Calculated properties

A (312) slab of tetragonal Pd$_{5}$Cu$_{2}$Ga in P4/mmm was studied in r2SCAN meta-GGA, where its surface energy σ equals 1.61 J/m2.
Within r2SCAN+rVV10, tetragonal ZnCl$_{2}$ in P4$_{2}$/mnm is found to have a heat of formation of -1.36 eV per atom. As measured, ZnCl2 (Pna21) has a formation enthalpy of -415.1 kJ/mol (at 298 K).
Within HSE06 hybrid DFT, monoclinic Sr$_{2}$Be(SO$_{4}$)(OH)$_{2}$F$_{2}$ in C2 is found to have a calculated E$_{g}$^dir of 7.44 eV, a mass density of 3.41 g/cm³ and a signed distance to the hull of all other phases (positive above) of 58 meV/atom.
monoclinic SrAgVO$_{4}$ in P2$_{1}$/c was studied in r2SCAN meta-GGA, where its rigidity modulus equals 29 GPa and its Young modulus equals 77 GPa.
Within r2SCAN meta-GGA, NiAu7 in Fm-3m is found to have a mass density of 17.84 g/cm³, a signed distance to the hull of all other phases (positive above) of 73 meV/atom, a cohesive energy (E$_{coh}$) of 3.50 eV per atom and a N(E$_{F}$) of 0.34 per eV per atom.
Within r2SCAN meta-GGA, a (010) slab of orthorhombic Ti$_{8}$Ir$_{4}$PtAu$_{3}$Zn$_{2}$ in Amm2 is found to have a H adsorption energy (r2SCAN) of -0.92 eV, a *OH adsorption energy ΔE from r2SCAN of -2.45 eV and a r2SCAN adsorption energy of H relative to that of OH of 1.53 eV.
cubic LaFe$_{4}$Au$_{3}$O$_{12}$ in Im$\bar{3}$ was studied in r2SCAN+U, where its V/N equals 11.1 A^3/atom.
trigonal Co$_{2}$Ni in P$\bar{3}$m1 was studied in r2SCAN meta-GGA, where its bulk modulus B equals 225 GPa.
Within HSE06 hybrid DFT, rhombohedral Ba$_{6}$SrO$_{7}$ in R$\bar{3}$ is found to have a calculated E$_{g}$^dir of 3.50 eV and a calculated band-gap energy (incl. SOC) of 3.45 eV.
ThZrO4 in P21 was studied in r2SCAN meta-GGA, where its net magnetization equals 0.00 μ_B/atom.
NiPtP4 in P21/c was studied in r2SCAN+rVV10, where its bulk modulus B equals 173 GPa.
Within r2SCAN meta-GGA, cubic Y$_{8}$Rh$_{3}$Pd$_{21}$ in Fm$\bar{3}$m is found to have a net magnetization of 0.00 μ_B/atom.
triclinic Pb$_{6}$Y$_{2}$HfSn$_{2}$Te$_{13}$ in P$\bar{1}$ was studied in r2SCAN+rVV10, where its calculated band gap equals 1.14 eV.
Zn5OS4 in P1 was studied in r2SCAN meta-GGA, where its heat of formation equals -1.06 eV per atom.
A (11$\bar{3}$) slab of monoclinic Mg$_{3}$W$_{2}$TeO$_{12}$ in P2/c was studied in r2SCAN meta-GGA, where its surface energy σ equals 0.93 J/m2.
Within DFT (PBEsol), cubic Nd$_{3}$Ru$_{4}$Ge$_{13}$ in Pm$\bar{3}$n (compare: mixture) (remark: 4f levels left out) is found to have a volume V from the PBE functional revised for solids (PBEsol) of 18.36 A^3/atom and a PBEsol formation energy of -0.481 eV per atom.
Within r2SCAN+rVV10, Ge3SeS2 in Pnma is found to have a calculated E$_{g}$^dir of 0.54 eV.
Within r2SCAN meta-GGA, NbSiBi in P4/nmm is found to have a net magnetization of 0.00 μ_B/atom.
monoclinic FeCo$_{4}$Ga in C2/m was studied in r2SCAN meta-GGA, where its bulk modulus B equals 181 GPa.
monoclinic Te$_{2}$O$_{5}$ in P2$_{1}$ was studied in HSE06 hybrid DFT, where its calculated E$_{g}$^dir equals 3.36 eV, its calculated band-gap energy (incl. SOC) equals 3.21 eV, its mass density equals 5.51 g/cm³ and its signed distance to the hull of all other phases (positive above) equals -11 meV/atom. Experimentally, Te2O5 (P21) has a density of 5.69 g/cm³.
Ag8In8SbTe7S7I in P1 was studied in HSEsol, where its heat of formation equals -0.39 eV per atom.
Within r2SCAN+rVV10, monoclinic Ba$_{2}$Ti$_{9}$Sb$_{9}$ in Cm is found to have a mass density of 6.38 g/cm³, a signed distance to the hull of all other phases (positive above) of 38 meV/atom, a cohesive energy (E$_{coh}$) of 4.39 eV per atom and a N(E$_{F}$) of 0.51 per eV per atom.
hexagonal TiTa$_{3}$S$_{6}$ in P6$_{3}$22 was studied in r2SCAN+rVV10, where its heat of formation equals -1.36 eV per atom.
Within r2SCAN meta-GGA, rhombohedral LiSn$_{4}$Se$_{8}$ in R$\bar{3}$m is found to have a heat of formation of -0.53 eV per atom.
tetragonal SrLaAlGeO$_{6}$ in P4/nmm was studied in r2SCAN meta-GGA, where its V/N equals 11.0 A^3/atom.
Within r2SCAN meta-GGA, cubic Lu$_{3}$Al$_{3}$Ti$_{2}$O$_{12}$ in Ia$\bar{3}$d is found to have a bulk modulus B of 182 GPa.
Within r2SCAN meta-GGA, wulfenite (PbMoO4) in I41/a is found to have a hole self-trapping energy of 0.18 eV and a self-trapped hole level depth of 1.27 eV.
tetragonal CdZnSe$_{2}$ in P$\bar{4}$m2 was studied in HSEsol, where its V/N equals 25.0 A^3/atom.
A (01$\bar{2}$) slab of triclinic Mg$_{13}$Cd$_{7}$Zn$_{14}$SnSe$_{35}$ in P1 was studied in r2SCAN meta-GGA, where its surface energy σ equals 0.45 J/m2.
orthorhombic Ti$_{2}$Nb$_{2}$Re$_{2}$HgBi in Cmcm was studied in r2SCAN meta-GGA, where its V/N equals 19.0 A^3/atom.
tetragonal CaBe$_{2}$N$_{2}$ in I4/mcm was studied in r2SCAN meta-GGA, where its V/N equals 10.7 A^3/atom.
Within r2SCAN+U, ZnNiMnO4 in P4122 is found to have a rigidity modulus of 74 GPa and a Young modulus of 197 GPa.